{"formula": "L12 TaRh3", "xc": "PET-OMAD-S (machine-learned potential)", "average volume per atom [Å³/atom]": 14.2, "experiment": "volume 14.38 Å³/atom (diffraction)"}
{"formula": "Ca3BBiO3", "sg": "P63/mmc, No. 194", "xc": "DFT (LDA)", "average volume per atom [Å³/atom]": 17.7}
{"formula": "VBiTe", "sg": "Pmn21, No. 31", "xc": "DFT-HSE06", "remark": "not the ground state", "average volume per atom [Å³/atom]": 26.8}
{"formula": "AgIO3", "sg": "R3m", "xc": "DFT-PBEsol", "average volume per atom [Å³/atom]": 17.0, "experiment": "AgIO3 (Pca21): volume 15.94 Å³/atom (diffraction)"}